Computed values

DFT-PBEsol gives tetragonal NbTaHfN3 (I4mm) (remark: without LO-TO splitting) a top zone-centre optical mode of 611 1/cm.
DFT-PBEsol predicts that tetragonal AlGa2NAs2 (I-4m2) (+1% biaxial strain in the (001) plane) (remark: without LO-TO splitting) has a top zone-centre optical mode of 446 1/cm.
DFT-PBEsol gives alpha-Ta2C (-1.2% biaxial strain in the (0001) plane) (remark: without LO-TO splitting) a top zone-centre optical mode of 683 1/cm.
Experiment gives BP (zinc blende, F-43m) a highest zone-centre phonon of 794 cm⁻¹ (300 K, Raman scattering). DFT (LDA) predicts that wurtzite BP (remark: without LO-TO splitting) has a top zone-centre optical mode of 818 1/cm.
DFT-PBEsol gives rhombohedral NaNCO (R3m) (+1% biaxial strain in the (0001) plane) (remark: without LO-TO splitting) a top zone-centre optical mode of 2262 1/cm.
Experimentally, InAs (F-43m) has a highest zone-centre phonon of 221.8 cm⁻¹ (polycrystal, 295 K, micro-Raman). DFT-PBEsol gives zinc-blende InAs (F-43m) (remark: without LO-TO splitting) a top zone-centre optical mode of 210 1/cm.
RPBE predicts that δ-SnAu (P6_3/mmc) (remark: without LO-TO splitting) has a top zone-centre optical mode of 149 1/cm.
PET-OMat-S (machine-learned potential) gives hexagonal Cu2AgSb (P-6m2) (remark: without LO-TO splitting) a top zone-centre optical mode of 226 1/cm.